{"compound": "WMoO6", "space_group": "P4mm", "system": "+1.5% equibiaxial strain in (001), other strain components zero", "method": "DFT-PBE", "mean distance to the nearest neighbour [Å]": 1.835, "longest distance from O to its first shell of neighbours [Å]": 1.935}
{"compound": "ZrO2", "space_group": "P42/nmc", "system": "[001] axis strained uniaxially by +1.2%", "method": "rigid-ion Morse (force field)", "remark": "doubtful: this method may have relaxed the cell to another structure than the given one; without LO-TO splitting", "highest zone-center phonon frequency [cm⁻¹]": 717, "expt.": "unstrained ZrO2 (tetragonal, P42/nmc): highest zone-centre phonon 648 cm⁻¹ (powder, Raman spectroscopy)"}